First-principles data

potassium silyl (P2_1/m) | r2SCAN | density 1.454 g/cm³ | mean distance to the nearest neighbour 1.793 Å | lattice constant a 4.755 Å | lattice constant b 5.263 Å | lattice constant c 6.809 Å | β of the conventional cell 109.8 °
TiNb3S5Se3 (P3m1) | rVV10 | density 4.749 g/cm³ | mean distance to the nearest neighbour 2.534 Å | lattice constant a 3.458 Å | lattice constant c 24.44 Å | mean distance from the Nb site to its 6 nearest neighbours 2.553 Å
Cu2ZnGeSe2Te2 (Fmm2) | r2SCAN | density 5.760 g/cm³ | mean distance to the nearest neighbour 2.464 Å | lattice constant a 8.175 Å | lattice constant b 8.273 Å | lattice constant c 11.56 Å | mean distance from the Zn site to its 4 nearest neighbours 2.577 Å
Cs2LiSbBr6 (Fm-3m) | HSE06 | density 4.182 g/cm³ | mean distance to the nearest neighbour 3.017 Å | lattice constant a 11.15 Å | mean distance from the Sb site to its 6 nearest neighbours 2.794 Å
Rb2TlAsO4 (Imm2) | r2SCAN | density 5.269 g/cm³ | mean distance to the nearest neighbour 2.055 Å | lattice constant a 5.988 Å | lattice constant b 8.464 Å | lattice constant c 6.396 Å | mean distance from the As site to its 4 nearest neighbours 1.699 Å
In4PAsN2 (P-42m) | r2SCAN | density 5.922 g/cm³ | mean distance to the nearest neighbour 2.319 Å | lattice constant a 5.510 Å | lattice constant c 5.478 Å | mean distance from the N site to its 4 nearest neighbours 2.248 Å
ordered Ta4Al0.5Ga0.5Ge (P422) | r2SCAN | density 13.93 g/cm³ | mean distance to the nearest neighbour 2.638 Å | lattice constant a 6.270 Å | lattice constant c 5.122 Å | mean distance from Al to its 10 nearest neighbours 2.666 Å | mean distance from Ga to its 10 nearest neighbours 2.654 Å
ScPtAgIn (F-43m) | r2SCAN | density 10.56 g/cm³ | mean distance to the nearest neighbour 2.870 Å | lattice constant a 6.628 Å | mean distance from the Ag site to its 8 nearest neighbours 2.870 Å
ordered BaSi0.75Ge0.25O3 (P1) | PBEsol | density 4.653 g/cm³ | mean distance to the nearest neighbour 1.841 Å | lattice constant a 4.560 Å | lattice constant b 5.603 Å | lattice constant c 12.54 Å | mean distance from Si to its 4 nearest neighbours 1.645 Å
CsKAgF5 (Pmmm) | r2SCAN | density 3.874 g/cm³ | mean distance to the nearest neighbour 2.280 Å | lattice constant a 4.362 Å | lattice constant b 5.754 Å | lattice constant c 6.401 Å | mean distance from Cs to its 10 nearest neighbours 3.178 Å
ZnTlAlS3Te (P1) | HSE06 | density 4.830 g/cm³ | mean distance to the nearest neighbour 2.377 Å | lattice constant a 5.501 Å | lattice constant b 5.565 Å | lattice constant c 6.833 Å | mean distance from S to its 3 nearest neighbours 2.406 Å
Ta3Pt (Pm-3n) | r2SCAN | density 17.80 g/cm³ | mean distance to the nearest neighbour 2.658 Å | lattice constant a 5.164 Å | mean distance from the Pt site to its 12 nearest neighbours 2.887 Å
GaAlAs2Sb4 (Cm) | r2SCAN | density 5.952 g/cm³ | mean distance to the nearest neighbour 2.678 Å | lattice constant a 13.68 Å | lattice constant b 5.626 Å | lattice constant c 5.706 Å | β of the conventional cell 111.2 °
BeAg2SiO4 (I-4) | r2SCAN | density 5.924 g/cm³ | mean distance to the nearest neighbour 1.831 Å | lattice constant a 4.866 Å | lattice constant c 7.502 Å | mean distance from the Si site to its 4 nearest neighbours 1.636 Å
CrCuSe4 (P2/m) | r2SCAN | density 5.660 g/cm³ | mean distance to the nearest neighbour 2.413 Å | lattice constant a 5.134 Å | lattice constant b 3.626 Å | lattice constant c 6.807 Å | β of the conventional cell 92.57 °
Pt10InGa (C2/m) | r2SCAN | density 19.07 g/cm³ | mean distance to the nearest neighbour 2.744 Å | lattice constant a 7.990 Å | lattice constant b 7.918 Å | lattice constant c 6.205 Å | β of the conventional cell 108.7 °
BaAl2S4 (Ama2) | r2SCAN | density 2.872 g/cm³ | mean distance to the nearest neighbour 2.376 Å | lattice constant a 10.52 Å | lattice constant b 11.14 Å | lattice constant c 6.305 Å | mean distance from the S site to its 2 nearest neighbours 2.250 Å
HfCu3SeS3 (R3m) | r2SCAN | density 5.224 g/cm³ | mean distance to the nearest neighbour 2.387 Å | lattice constant a 7.898 Å | lattice constant c 9.609 Å | mean distance from S to its 4 nearest neighbours 2.375 Å | mean distance from Se to its 4 nearest neighbours 2.524 Å
BeZnTeS (Pm) | r2SCAN | density 4.636 g/cm³ | mean distance to the nearest neighbour 2.286 Å | lattice constant a 5.489 Å | lattice constant b 3.901 Å | lattice constant c 7.831 Å | β of the conventional cell 90.14 °
Hf2CuAl (Amm2) | r2SCAN | density 10.33 g/cm³ | mean distance to the nearest neighbour 2.661 Å | lattice constant a 4.102 Å | lattice constant b 3.289 Å | lattice constant c 10.66 Å | mean distance from the Hf site to its 13 nearest neighbours 3.039 Å
NaInS2 (R-3m) | PBEsol | density 4.045 g/cm³ | mean distance to the nearest neighbour 2.694 Å | lattice constant a 3.800 Å | lattice constant c 19.89 Å | mean distance from the Na site to its 6 nearest neighbours 2.875 Å [observed: a = 3.803, c = 19.89 Å (α-NaFeO2 type, X-ray diffraction)]
VIr3 (Pm-3m), under uniaxial strain of +3% in the [001] direction | r2SCAN | density 18.60 g/cm³ | mean distance to the nearest neighbour 2.672 Å | shortest distance from Ir to its first shell of neighbours 2.672 Å | longest distance from Ir to its first shell of neighbours 2.724 Å | mean transverse strain -0.816 %
ordered Cd0.25Hg0.75F2 (Pm) | r2SCAN | density 9.419 g/cm³ | mean distance to the nearest neighbour 2.313 Å | lattice constant a 5.944 Å | lattice constant b 3.631 Å | lattice constant c 7.075 Å | β of the conventional cell 90.10 °
titanium tritelluride (Cmcm) | rVV10 | density 6.248 g/cm³ | mean distance to the nearest neighbour 2.864 Å | lattice constant a 6.027 Å | lattice constant b 20.07 Å | lattice constant c 3.785 Å | mean distance from the Te site to its first shell of neighbours 2.993 Å
ordered ZnGePSb0.5As0.5 (P1) | HSE06 | density 4.891 g/cm³ | mean distance to the nearest neighbour 2.399 Å | lattice constant a 5.690 Å | lattice constant b 5.713 Å | lattice constant c 6.844 Å | mean distance from As to its 4 nearest neighbours 2.478 Å
TiPd2 (Immm) | r2SCAN | density 9.474 g/cm³ | mean distance to the nearest neighbour 2.678 Å | lattice constant a 3.084 Å | lattice constant b 3.422 Å | lattice constant c 8.659 Å | mean distance from the Ti site to its 12 nearest neighbours 2.793 Å
LuZr3 (P4/mmm) | r2SCAN | density 7.544 g/cm³ | mean distance to the nearest neighbour 3.188 Å | lattice constant a 3.188 Å | lattice constant c 9.718 Å | mean distance from the Lu site to its 12 nearest neighbours 3.359 Å
NaSnAs (P6_3mc) | r2SCAN+D3(BJ) | density 4.520 g/cm³ | mean distance to the nearest neighbour 2.794 Å | lattice constant a 4.009 Å | lattice constant c 11.44 Å | mean distance from the As site to its 3 nearest neighbours 2.691 Å [observed: a = 4.015, c = 11.766 Å (single crystal, 300 K, single-crystal X-ray diffraction)]
CuAl2SbSe2 (I-4m2) | r2SCAN | density 4.553 g/cm³ | mean distance to the nearest neighbour 2.477 Å | lattice constant a 4.102 Å | lattice constant c 17.22 Å | mean distance from the Sb site to its 4 nearest neighbours 2.611 Å
Pt7Zn (Fm-3m) | r2SCAN | density 19.76 g/cm³ | mean distance to the nearest neighbour 2.770 Å | lattice constant a 7.835 Å | mean distance from the Zn site to its 12 nearest neighbours 2.770 Å
SnGe2SiS8 (P-4) | PBEsol | density 3.156 g/cm³ | mean distance to the nearest neighbour 2.204 Å | lattice constant a 5.602 Å | lattice constant c 9.195 Å | mean distance from the S site to its 2 nearest neighbours 2.255 Å
Ti2CoPtNi2Zn2 (C222) | r2SCAN | density 9.674 g/cm³ | mean distance to the nearest neighbour 2.574 Å | lattice constant a 5.420 Å | lattice constant b 6.953 Å | lattice constant c 5.447 Å | mean distance from Pt to its 12 nearest neighbours 2.650 Å